formula  symmetry  system  theory  remark  result  expt.
MgZnO2  P4/mmm  +1% uniaxial strain along [110]  HSE06 hybrid DFT  -  computed smallest direct gap 4.607 eV  MgZnO2 (alloy, P63mc): band gap = 4.5 eV (film)
tetragonal Ag$_{2}$GaScS$_{4}$  I$\bar{4}$  constrained to the Ag$_{2}$GaAlS$_{4}$ lattice  r2SCAN meta-GGA  -  nearest-neighbor distance averaged over all atoms 2.327 Å; mean distance d$_{avg}$ of the 4 nearest atoms from the Sc site 2.412 Å  -
orthorhombic Li$_{2}$HgSiSe$_{2}$Te$_{2}$  Fmm2  +2.4% shear, axes [010] and [100]  mBJ  -  computed smallest direct gap 1.216 eV  -
YAl  Pm-3m  -  DFT (PBEsol)  -  B$_{0}$ 68 GPa  -
PtLiKF₆  No. 149  -  r2SCAN meta-GGA  doubtful  hole eff. mass (directional harmonic avg.) 7.054 m_e  -
monoclinic CsKH$_{2}$S$_{2}$  Pm  -  r²SCAN+SOC  -  hole eff. mass (directional harmonic avg.) 1.088 m_e  -
cubic Au$_{4}$In$_{7}$Sb  P$\bar{4}$3m  -  HSE06 hybrid DFT  -  lowest optical-branch frequency at the BZ center (negative for an imaginary mode) 50.11 cm⁻¹  -
orthorhombic Fe$_{2}$InB$_{2}$  Cmmm  -  rVV10  doubtful: it includes the strain energy of another functional's geometry  formation enthalpy -0.05 eV per atom  -
Zr6AgP2  P-62m  -  DFT (PBEsol)  -  formation enthalpy -0.70 eV per atom  -
W2Mo3C5  P-6m2  -  MACE-MPA-0 (machine-learned potential)  -  C$_{44}$ 151.6 GPa; ν$_{H}$ 0.303; speed of sound (longitudinal, polycrystalline) 7.581 km s⁻¹; v$_{t}$ (polycrystal) 4.029 km s⁻¹; Debye temperature Θ$_{D}$ from the average sound velocity 616.8 K  -
antifluorite K$_{2}$O  Fm$\bar{3}$m  -  r2SCAN meta-GGA  without LO-TO splitting  top zone-centre optical mode 217 cm⁻¹  -
tetragonal TaIr$_{2}$Cu  I4/mmm  -  PET-OMat-S (machine-learned potential)  -  C$_{44}$ 131.9 GPa; ν$_{H}$ 0.332; speed of sound (longitudinal, polycrystalline) 4.653 km s⁻¹; v$_{t}$ (polycrystal) 2.336 km s⁻¹; Debye temperature Θ$_{D}$ from the average sound velocity 318.1 K  -
Zr4TiV3As4  C2/m  -  PBEsol+DMFT  -  computed band gap 0.00 eV  -
tetragonal Nb$_{3}$Mn$_{2}$Pd  P4/mmm  -  SevenNet-0 (machine-learned potential)  -  lowest optical-branch frequency at the BZ center (negative for an imaginary mode) 80.19 cm⁻¹  -
trigonal Cu$_{3}$Rh$_{2}$Pt  P3m1  constrained to the Ru$_{3}$Rh$_{2}$Pt lattice  r2SCAN meta-GGA  -  magnetic moment per atom 0.24 μB per atom  -
tetragonal RbTl$_{2}$NbSe$_{4}$  I$\bar{4}$2m  at 1 gigapascals  r²SCANh  -  computed smallest direct gap 2.717 eV  -
cubic SrSc$_{2}$O$_{4}$  Fd$\bar{3}$m  -  HISS  -  computed smallest direct gap 6.622 eV  -
BaCaSr2Au8  C2/m  -  r²SCAN+D3(BJ)-ATM  -  formation enthalpy -0.76 eV per atom  -
Si3C  C2/m  -  GFN1-xTB (tight binding)  -  volume 16.3 Å³ per atom  -
monoclinic Cu$_{2}$CdGeSe$_{3}$Te  Cm  -  HSEsol  -  computed band gap 0.82 eV  -
Rh2O3(II)-type In$_{2}$O$_{3}$  -  under biaxial strain of +3% in the (010) plane  r2SCAN meta-GGA  -  lowest optical-branch frequency at the BZ center (negative for an imaginary mode) 91.66 cm⁻¹  -
rhombohedral Li$_{2}$ReCl$_{6}$  R$\bar{3}$  -  HSE06 hybrid DFT  -  magnetic moment per atom 0.33 μB per atom  -
Mg2SiO4  P-3m1  +3.6% uniaxial strain along [11-20]  HSE06+BSE  -  refractive index n at 589 nm with electron-hole interaction 1.752  unstrained Mg2SiO4 (olivine): refractive index = 1.651 (at 589 nm, mean index)
orthorhombic CdHgZn$_{3}$Se$_{5}$  Imm2  -  r2SCAN meta-GGA  -  volume 25.1 Å³ per atom  -
tetragonal PtNi$_{5}$  P4/mmm  constrained to the CoNi$_{5}$ lattice  HSEsol  doubtful: the cell isn't fully relaxed  magnetic moment per atom 0.73 μB per atom  -
Y2AsO2  I4/mmm  -  HSE06 hybrid DFT  without LO-TO splitting  top zone-centre optical mode 572 cm⁻¹  -
monoclinic CoTe$_{5}$  P2/m  -  BEEF-vdW  doubtful  DOS within ~0.2 eV of E$_{F}$ 0.523 states/eV per atom  -
RbTlBa2Cl6  R3  -  PET-OMAD-S (machine-learned potential)  without LO-TO splitting  top zone-centre optical mode 211 cm⁻¹  -
Zr3Sc3Ru2Pt4  I4/mmm  -  DFT-LDA  -  volume 16.9 Å³ per atom  -
rhombohedral ScGaN$_{2}$  R$\bar{3}$m  +2.4% [11$\bar{2}$0] uniaxial strain  MACE-MPA-0 (machine-learned potential)  -  strain-induced change in total energy 4.276 meV per atom; uniaxial tensile stress (negative in compression) 5.220 GPa  -
monoclinic InGaAlAs$_{3}$  Cm  -  PET-OMAD-S (machine-learned potential)  -  G$_{Hill}$ 30.37 GPa; VRH Young's modulus 78.04 GPa; ν$_{H}$ 0.285; Vickers hardness (empirical model) 4.586 GPa; speed of sound (longitudinal, polycrystalline) 4.525 km s⁻¹; v$_{t}$ (polycrystal) 2.482 km s⁻¹  -
hexagonal Ti$_{3}$Ir$_{2}$NiZn$_{3}$  P$\bar{6}$2m  -  MACE-MPA-0 (machine-learned potential)  -  B$_{0}$ 122 GPa  -